First-principles data

Br1 I6 K1 in R-3m, No. 166 by HSE06 (remark: doubtful: it includes the strain energy of another functional's geometry) → ΔE_f -0.5 eV/atom
Ca1 H6 Ir1 Na1 in P4/nmm, No. 129, +1.6% biaxial strain in the (001) plane, other dimensions held by HSE06 → theoretical min. direct gap 4.782 eV, strain energy 1.666 meV per atom, average in-plane stress (tensile positive) 1.544 GPa
Cu1 Nb4 Rh1 in Cmmm, No. 65 by r2SCAN+rVV10 → DOS near E_F (about ±0.2 eV) 0.946 states/eV per atom
Cu1 Mg2 in P4/mmm, No. 123 by LDA → ΔE_f 0.1 eV/atom; vs expt.: Cu1 Mg2 (Fddd): formation enthalpy -29.41 kJ/mol (calorimetry)
RePd5 in Cmmm, +2.4% biaxial strain in the (001) plane by HSE06 → DOS near E_F (about ±0.2 eV) 0.602 states/eV per atom, strain energy 13.03 meV per atom, average in-plane stress (tensile positive) 5.526 GPa
Hf1 Nb2 Ni1 Si4 in Pm, No. 6 by r²SCAN → ΔE_f -0.5 eV/atom
Ga3 Ge2 O14 Sr3 Ta1 in P321, No. 150, +2% biaxial strain in the (0001) plane by HSE06 (remark: doubtful) → harmonic mean of the directional hole effective masses 2.990 m0
Hg3 Te4 Zn1 in Pc, No. 7 by WC (remark: doubtful: so small a gap may close between the k-points) → theoretical energy band gap 0.1 eV
Hf1 Pt2 S8 Ta1 in P2/m, No. 10 by r2SCAN+D3(BJ) → theoretical energy band gap 0.0 eV
Mg2RuH6 in Fm-3m, +2% uniaxial strain along [111] by r²SCAN → mean atomic volume 8 Å^3/atom
Ca1 Ir1 S6 Sr2 in P2_1/c, No. 14 by MACE-MPA-0 (machine-learned potential) → K_0 46 GPa
Pb3Sn2SeTe4 in Cm by r²SCAN → lattice parameter a 7.835 angstrom, length of lattice vector b 4.523 angstrom, length of lattice vector c 18.65 angstrom, ρ_calc 7.350 g/cm³, nearest-neighbor distance averaged over all atoms 3.171 angstrom, conventional unit cell angle β 98.04 degrees
V3C in Pmmn by optB88-vdW → DOS near E_F (about ±0.2 eV) 0.616 states/eV per atom
Cs1 I3 Ti1 in P6_3/mmc, No. 194 by HSE06 → magnetization M 0.4 μ_B/atom
Hf3 In3 Pd2 in P-62m, No. 189 by GGA-PBEsol → theoretical energy band gap 0.0 eV
Co3 Cu1 Ni2 in P3m1, No. 156 by MACE-MPA-0 (machine-learned potential) → Voigt–Reuss–Hill shear modulus 95.07 GPa, VRH Young's modulus 245.7 GPa, c11 353.8 GPa, c12 139.9 GPa, c13 103.7 GPa, c33 371.9 GPa
Ag1 Al1 Ca2 Te4 in I-42m, No. 121 by r²SCAN → mean atomic volume 37 Å^3/atom
Br3 Cs1 Sr1 in P4/mbm, No. 127 by GGA-PBEsol → median energy of optical excitations 8.229 eV
Cr1 F6 Na1 in Fm-3m, No. 225 by BLYP → magnetization M 0.1 μ_B/atom
Ru1 W1 in Pm-3m, No. 221, on the lattice of TiRu by r²SCAN → maximum spin magnetic moment on a single atom 0.711 Bohr magnetons
Ag1 Co1 Ru2 in P4/mmm, No. 123 by GGA-PBEsol (remark: doubtful) → magnetocrystalline anisotropy energy (MAE, easy axis positive) -0.033 meV per atom, K_MCA (> 0 for an easy axis) -0.398 MJ/m³
C7H12Cl6N6O6 in C2, at 2 GPa by HSE06+D3(BJ) → theoretical min. direct gap 5.457 eV
Hg1 La1 S1 Sb1 in R-3m, No. 166, -1.2% biaxial strain in the (0001) plane by r²SCAN → lattice parameter a 4.695 angstrom, length of lattice vector c 36.11 angstrom, ρ_calc 7.130 g/cm³, nearest-neighbor distance averaged over all atoms 2.824 angstrom, minimum first-shell distance around S 2.821 angstrom, maximum first-shell bond length around sulfur 2.909 angstrom
Au2 In5 in C2/m, No. 12 by SevenNet-0 (machine-learned potential) → mean atomic volume 25 Å^3/atom
cubic double perovskite Sr2AlNbO6, +2.4% uniaxial strain along [111] by DD-RSH-CAM → theoretical energy band gap 5.8 eV
InSeS in P21/c by HSE06 → ΔE_f -0.5 eV/atom
Fe2 Hf2 In1 in P4/mbm, No. 127 by TM (remark: doubtful: it includes the strain energy of another functional's geometry) → ΔE_f -0.2 eV/atom
trirutile NiTa2O6 by WC → maximum spin magnetic moment on a single atom 1.550 Bohr magnetons; vs expt.: ordered moment 1.6 μB (for Ni, 1.5 K, neutron powder diffraction)
Al1 Re1 V2 in P4_2/mmc, No. 131 by r²SCAN → ΔE_f -0.4 eV/atom
Mn7Ni in Pmmm by r²SCAN (remark: doubtful: it includes the strain energy of another functional's geometry) → ΔE_f 0.2 eV/atom
As3 Pd4 Sr2 in I-4m2, No. 119 by r²SCAN → lattice parameter a 4.338 angstrom, length of lattice vector c 19.95 angstrom, ρ_calc 7.304 g/cm³, nearest-neighbor distance averaged over all atoms 2.657 angstrom, minimum first-shell distance around As 2.421 angstrom, maximum first-shell bond length around arsenic 2.887 angstrom
cubic SrHfO3 in Pm-3m, No. 221, started as Pmmm by GW (G0W0@PBE) → theoretical energy band gap 5.6 eV; vs expt.: band gap 6.1 eV (cubic perovskite)